Simulation summary

compound	symmetry	system	theory	remark	result	observed
Cu1 F4 Ni1	No. 65	+3% [100] uniaxial strain, lateral dimensions fixed	PBE	doubtful	magnetic moment 0.17 Bohr magnetons per atom	-
Br3 Rb1 Zr1	No. 194	strained +1.5% in shear between [1-100] and [11-20]	PET-OMat-S (machine-learned potential)	-	elastic strain energy 0.141 meV per atom; tangential stress 0.090 GPa	-
Cd1 O2 Zn1	No. 26	ordered, space group P1, 67% unlike pairs	HSE06+D3(BJ)	-	computed energy gap 1.55 eV	-
Cu3 In2 O6 Sc1	No. 12	[100] axis strained uniaxially by -1.5%	PBE	doubtful	harmonic mean of the directional hole effective masses 3.334 m0	-
Al1 N6 Sc5	No. 12	(001) biaxial strain, ε = -0.5%	PBEsol	-	cell volume per atom 10.7 Å3/atom	-
CsAlS2	Fd-3m	-	PBEsol	-	incompressibility 40 GPa	-
Ag1 Cu1 Pt1 Sn1	No. 216	-	PET-OMat-S (machine-learned potential)	without LO-TO splitting	ω_max(Γ) 151 1/cm	-
thortveitite-type Mg2As2O7	-	-	CHGNet 0.3.0 (machine-learned potential)	-	cell volume per atom 12.3 Å3/atom	volume 11.77 Å³/atom (diffraction)
wurtzite SiGe	P63mc	-	PBE	-	conduction-band effective mass 0.13 m0	-
Hf2ZrNbN4	Cmmm	-1.5% uniaxial strain along [001]	r2SCAN	-	density of states within about 0.2 eV of the Fermi energy 0.351 states/eV per atom; elastic strain energy 3.030 meV per atom; uniaxial stress (+ tensile, − compressive) -5.737 GPa	-
As1 B1 In1 P1	No. 25	-	PBEsol	-	cell volume per atom 18.7 Å3/atom	-
AsTe2I	Pmma	-	PET-MAD-S 1.6 (machine-learned potential)	-	Voigt–Reuss–Hill shear modulus 11.43 GPa; Hill Young's modulus EH 29.97 GPa; ν (Hill average) 0.311; vL (polycrystal) 2.715 km s⁻¹; vt (polycrystal) 1.423 km s⁻¹; Debye temperature from elastic wave velocities 146.8 K	-